Simulation summary

Crystal, Space group, Case, Method, Remark, Result, experiment
MgZnSnO₄, Imma, -, rigid-ion Morse (force field), -, shear modulus (Hill average) 64.38 GPa; Young's modulus (Hill average) 168.4 GPa, -
AgAsF₄, Cmmm, -, PET-MAD-S 1.6 (machine-learned potential), -, shear modulus (Hill average) 8.63 GPa; Young's modulus (Hill average) 24.67 GPa, -
Al₄TeSeS₂, R3m, -, SevenNet-0+D3(BJ) (machine-learned potential), -, shear modulus (Hill average) 12.08 GPa; Young's modulus (Hill average) 31.10 GPa; elastic constant C11 52.03 GPa; elastic constant C12 14.86 GPa; elastic constant C13 11.24 GPa; elastic constant C33 42.08 GPa, -
ZnSnO₃, R32, -, rigid-ion Morse (force field), -, shear modulus (Hill average) 75.69 GPa; Young's modulus (Hill average) 196.2 GPa; elastic constant C11 268.9 GPa; elastic constant C12 112.9 GPa; elastic constant C13 97.86 GPa; elastic constant C33 286.0 GPa, -
Re₂Co₄TlGa, R3̄m, -, PET-OMat-S (machine-learned potential), not the ground state, shear modulus (Hill average) 47.74 GPa; Young's modulus (Hill average) 131.1 GPa; elastic constant C11 313.6 GPa; elastic constant C12 154.1 GPa; elastic constant C13 123.9 GPa; elastic constant C33 188.0 GPa, -
In₂Ga₃Sb₅, C2, -, r²SCAN+SOC, -, shear modulus (Hill average) 28.45 GPa; Young's modulus (Hill average) 71.23 GPa; Poisson's ratio (Hill average) 0.252; Vickers hardness (empirical estimate) 4.296 GPa; longitudinal speed of sound in a polycrystal 3.926 km/s; transverse speed of sound in a polycrystal 2.261 km/s, -
In₅AlP₆, Cm, -, MACE-MPA-0 (machine-learned potential), -, shear modulus (Hill average) 31.31 GPa; Young's modulus (Hill average) 82.19 GPa, -
HfTaC₂, P2/m, "ordered, space group P2/m", PET-MAD-S 1.6 (machine-learned potential), -, shear modulus (Hill average) 154.7 GPa; Young's modulus (Hill average) 381.1 GPa; highest zone-centre vibration of the computed cell 643.5 cm⁻¹; energy relative to the Pm order -1.907 meV/atom; Poisson's ratio (Hill average) 0.232; longitudinal speed of sound in a polycrystal 5.707 km/s, "HfTaC2 (alloy, Fm-3m): Young's modulus = 523.8 GPa"
RbNaTiF₆, F4̄3m, -, PET-MAD-S 1.6 (machine-learned potential), -, shear modulus (Hill average) 17.12 GPa; Young's modulus (Hill average) 44.19 GPa; elastic constant C11 66.13 GPa; elastic constant C12 19.61 GPa; elastic constant C44 13.92 GPa, -
Sn4S5Se3, Pm, Pm order with 50% unlike pairs, MACE-MPA-0+D3(BJ) (machine-learned potential), -, shear modulus (Hill average) 23.56 GPa; Young's modulus (Hill average) 58.25 GPa; Poisson's ratio (Hill average) 0.236, -
TaNbP₂, P3m1, -, MACE-MPA-0 (machine-learned potential), -, shear modulus (Hill average) 81.68 GPa; Young's modulus (Hill average) 208.6 GPa; elastic constant C11 279.3 GPa; elastic constant C12 87.73 GPa; elastic constant C13 104.2 GPa; elastic constant C33 253.8 GPa, -
TiWSi₄, F222, -, MACE-MPA-0 (machine-learned potential), -, shear modulus (Hill average) 143.9 GPa; Young's modulus (Hill average) 353.0 GPa; Poisson's ratio (Hill average) 0.226; longitudinal speed of sound in a polycrystal 7.644 km/s; transverse speed of sound in a polycrystal 4.546 km/s; elastic Debye temperature 626.7 K, -
InGaP₂, P3m1, -, GGA-PBE, -, shear modulus (Hill average) 37.83 GPa; Young's modulus (Hill average) 95.11 GPa; elastic constant C11 117.3 GPa; elastic constant C12 41.85 GPa; elastic constant C13 31.00 GPa, -
Ti₇IrSi₈, Pm, -, MACE-MPA-0 (machine-learned potential), -, shear modulus (Hill average) 72.33 GPa; Young's modulus (Hill average) 186.0 GPa; Poisson's ratio (Hill average) 0.286; longitudinal speed of sound in a polycrystal 6.702 km/s; transverse speed of sound in a polycrystal 3.670 km/s; elastic Debye temperature 499.2 K, -
NaCl-type MgTe, -, initially in the B1 phase, PBE+D3, -, shear modulus (Hill average) 34.02 GPa; Young's modulus (Hill average) 83.29 GPa; elastic constant C11 99.77 GPa; elastic constant C12 25.59 GPa; elastic constant C44 32.12 GPa, -
β-HgS, F-43m, -, MACE-MPA-0 (machine-learned potential), -, shear modulus (Hill average) 15.16 GPa; Young's modulus (Hill average) 41.17 GPa; elastic constant C11 58.38 GPa; elastic constant C12 43.43 GPa; elastic constant C44 24.25 GPa; Poisson's ratio (Hill average) 0.358, "C11 = 81.3 GPa (cubic), C12 = 62.2 GPa (cubic), C44 = 26.4 GPa (β, 300 K)"
KLaTi2O6, Fm-3m, -, MACE-MPA-0 (machine-learned potential), -, shear modulus (Hill average) 105.6 GPa; Young's modulus (Hill average) 265.4 GPa; elastic constant C11 329.0 GPa; elastic constant C12 108.4 GPa; elastic constant C44 102.6 GPa; Poisson's ratio (Hill average) 0.257, -
antiperovskite Sc₃AlC, Pm3̄m, -, GGA-PBE, -, shear modulus (Hill average) 83.58 GPa; Young's modulus (Hill average) 196.4 GPa; elastic constant C11 220.5 GPa; elastic constant C12 40.76 GPa; elastic constant C44 79.62 GPa; Poisson's ratio (Hill average) 0.175, -
Cd2SiGeO6, R3, -, PET-MAD-S 1.6 (machine-learned potential), -, shear modulus (Hill average) 64.75 GPa; Young's modulus (Hill average) 174.1 GPa; elastic constant C11 353.0 GPa; elastic constant C12 156.3 GPa; elastic constant C13 107.5 GPa; elastic constant C33 260.5 GPa, -
TaMoN₂, P6̄m2, -, PET-OMat-S (machine-learned potential), -, shear modulus (Hill average) 183.4 GPa; Young's modulus (Hill average) 469.0 GPa; elastic constant C11 600.9 GPa; elastic constant C12 211.8 GPa; elastic constant C13 221.8 GPa; elastic constant C33 673.2 GPa, -
KLaZr₂O₆, Pmm2, -, GGA-PBEsol, -, shear modulus (Hill average) 71.94 GPa; Young's modulus (Hill average) 185.0 GPa, -
trigonal Se, -, -, GGA-PBE, -, shear modulus (Hill average) 6.50 GPa; Young's modulus (Hill average) 15.91 GPa; elastic constant C11 7.72 GPa; elastic constant C12 2.53 GPa; elastic constant C13 9.39 GPa, "shear modulus = 6.46 GPa (gray), Young's modulus = 24 GPa, C11 = 18.7 GPa (hexagonal, single crystal, 300 K), C12 = 7.1 GPa (hexagonal, single crystal, 300 K), C13 = 20.2 GPa (at room temperature, on a single crystal)"
TaZrTi2Si4, Pm, -, MACE-MPA-0 (machine-learned potential), -, shear modulus (Hill average) 92.53 GPa; Young's modulus (Hill average) 231.5 GPa; Poisson's ratio (Hill average) 0.251; longitudinal speed of sound in a polycrystal 6.615 km/s; transverse speed of sound in a polycrystal 3.813 km/s; elastic Debye temperature 503.8 K, -
YAlGa₄N₆, Cm, -, SevenNet-l3i5 (machine-learned potential), -, shear modulus (Hill average) 69.95 GPa; Young's modulus (Hill average) 182.2 GPa; Poisson's ratio (Hill average) 0.302; longitudinal speed of sound in a polycrystal 6.820 km/s; transverse speed of sound in a polycrystal 3.631 km/s; elastic Debye temperature 520.6 K, -